DFT results

Crystal; Symmetry; System; Method; Remark; Result; lab value
Ti2PdZn; P4/mmm; -3% biaxial strain in the (001) plane; GGA-PBEsol; without LO-TO splitting; highest optical phonon frequency at Γ 244 1/cm; -
Mn6SnGeC2; P4/mmm; -; GGA-PBE; -; "DOS within ~0.2 eV of EF 0.702 states/eV per atom; spin polarization P close to the Fermi level -38.56 %; maximum site-projected spin moment 1.071 μ_B"; -
TiHf2NbSi4; Pmmm; +0.8% biaxial strain in the (100) plane; GGA-PBEsol; -; "maximum distance from Si to its first-shell neighbors 3.038 Å; εzz (z normal to the (100) plane) -0.711 %"; -
wurtzite cadmium monosulfide; -; -; DFT-LDA; -; heat of formation -0.67 eV per atom; formation enthalpy = -144 kJ/mol (298 K)
alpha-quartz silicon(IV) oxide; -; -; GW (G₀W₀@PBEsol); -; calculated VBM–CBM gap 8.84 eV; band gap = 8.9 eV (α-quartz)
gallium monoselenide; -; atomically thin sheet; GGA-PBEsol; -; E_vac − E_CBM 3.78 eV; -
HfCo2; Fd-3m; at 6 GPa; GGA-PBE; -; DOS within ~0.2 eV of EF 1.371 states/eV per atom; -
ordered In0.5Ga0.5N; Cm; -; GGA-PBE; -; "shortest In nearest-neighbour distance 2.132 Å; maximum distance from In to its first-shell neighbors 2.202 Å"; -
tungsten(IV) telluride; -; atomically thin sheet; HSE06@PBE; -; ionization energy 4.78 eV; -
CdI2-type stannic selenide; -; -; SevenNet-l3i5+D3(BJ) (machine-learned potential); -; mean atomic volume 26.2 Å³ per atom; volume = 25.73 Å³/atom (diffraction)
Pb2GeSn; P3m1; -; GGA-PBE; -; heat of formation 0.26 eV per atom; -
PbGe4Se2Te3; I4mm; -; HSE; -; calculated direct gap Eg,dir 0.339 eV; -
titanium(IV) oxide; Pca21; at 7.5 GPa; HSE; -; calculated VBM–CBM gap 3.66 eV; TiO2 (phase not stated) at ambient pressure: band gap = 3.05 eV (above 800 K)
KLuS2; R-3m; +3% biaxial strain in the (10-10) plane; r²SCAN; -; "unit-cell parameter a 3.936 Å; lattice constant c 22.57 Å; crystallographic density Dx 4.479 g/cm³; mean NN distance 2.832 Å; shortest K nearest-neighbour distance 3.234 Å; maximum distance from K to its first-shell neighbors 3.253 Å"; unstrained KLuS2 (α-NaFeO2 type, R-3m): a = 3.947, c = 21.79 Å (X-ray diffraction)
SiS2-type beryllium dichloride; -; -; PBE+D3; -; average electron effective mass 0.67 m_e; -
AlSi2O6; C222; -1% biaxial strain in the (001) plane; GGA-PBEsol; -; mean atomic volume 15.0 Å³ per atom; -
GeSi2O6; C2; -0.75% uniaxial strain along [001]; r²SCAN; -; calculated VBM–CBM gap 5.27 eV; -
zinc-blende InP; F-43m; +2% uniaxial strain along [111], other dimensions held; PBE+D3(BJ); -; lowest optical phonon frequency at Γ (imaginary shown as negative) 288.7 1/cm; -
MgSc2O4; I4/mmm; -; GGA-PBEsol; -; calculated VBM–CBM gap 2.46 eV; -
Li2TaNbS6; R3; -; GGA-PBEsol; -; heat of formation -0.98 eV per atom; -
beryllium monoxide; P42/mnm; -; GGA-PBEsol; -; direction-averaged hole mass mh (harmonic mean) 1.208 m_e; -
GdAuAs; Pnma; -; PBE+U; -; maximum site-projected spin moment 6.950 μ_B; -
2H-carborundum; P63mc; started as wurtzite; HSE; -; calculated direct gap Eg,dir 5.019 eV; SiC (cubic, F-43m): smallest direct gap = 6.0 eV (300 K)
MnCoB4; Pmm2; -; revPBE; -; DOS within ~0.2 eV of EF 0.263 states/eV per atom; -
AuGaS3; Cc; -; GGA-PBEsol; -; "unit-cell parameter a 5.504 Å; unit-cell edge length b 11.27 Å; lattice constant c 6.851 Å; crystallographic density Dx 6.120 g/cm³; mean NN distance 2.360 Å; cell angle beta (conventional cell) 112.0 °"; -
SnCdSSe; R3m; on the lattice of SnGeSSe; GGA-PBE; -; calculated direct gap Eg,dir 0.730 eV; -
La2Mn3AuSi4; P-4m2; +0.5% biaxial strain in the (001) plane; DFT-LDA; -; mean atomic volume 16.8 Å³ per atom; -
Sr2Hg4CdAl; R-3m; -; GGA-PBE; -; lowest optical phonon frequency at Γ (imaginary shown as negative) 20.05 1/cm; -
ZrTiSe4; P-4m2; -; LAK; -; calculated VBM–CBM gap 0.39 eV; -
CsRbZrCl6; F-43m; -0.8% uniaxial strain along [110]; GGA-PBE; -; calculated VBM–CBM gap 3.66 eV; -
CuSn2; Amm2; at 1.5 GPa; GGA-PBEsol; -; "unit-cell parameter a 4.038 Å; unit-cell edge length b 3.317 Å; lattice constant c 19.33 Å; crystallographic density Dx 7.721 g/cm³; mean NN distance 2.768 Å; avg. 1NN shell distance (Sn site) 3.068 Å"; -
La3Ti2AlO9; P-3m1; -; GGA-PBE; -; total magnetic moment per atom 0.06 μ_B/atom; -